Simulation summary

Formula  Space group  Case  Theory  Average volume per atom [Å³ per atom]  expt.
trigonal silver fulminate (AgNCO)  R-3  -  r2SCAN+D3(BJ)-ATM  16.2  volume 16.27 Å³/atom (diffraction)
TlHSe  P$\bar{1}$, No. 2  -  r2SCAN+D3(BJ)  25.8  -
AsSeBr  P21/m  -  rVV10  27.3  -
ordered MgTe$_{0.25}$Se$_{0.75}$  Pm$\bar{3}$m, No. 221  (111)-plane biaxial strain: -1%  DFT (PBEsol)  21.4  -
Hf2Ti2CN3  P4mm  -  PET-OMat-S (machine-learned potential)  11.0  -
LaInO$_3$ (lanthanum indate)  P6$_3$/mmc, No. 194  -  DFT (r2SCAN)  15.7  LaInO3 (Pnma): volume 13.97 Å³/atom (295 K, diffraction)
Al$_2$GeS  I$\bar{4}$2d, No. 122  -  PET-OMAD-S (machine-learned potential)  21.8  -
TiPd2  Fmmm  -  hybrid DFT (HSE06)  15.2  -
ScInAl$_2$N$_4$  P$\bar{4}$m2, No. 115  -  PET-OMat-S+D3(BJ) (machine-learned potential)  12.6  -
BiNbO$_4$ (bismuth niobate)  C2/c, No. 15  (001)-plane biaxial strain: +2%  DFT (PBEsol)  13.3  unstrained BiNbO4 (P-1): volume 13.55 Å³/atom (diffraction)
L12 TiRh$_3$  -  -  DFT (r2SCAN)  13.9  volume 13.96 Å³/atom (diffraction)
SrGaN  P4/nmm, No. 129  under uniaxial strain of -1% in the [100] direction  mBEEF  19.1  -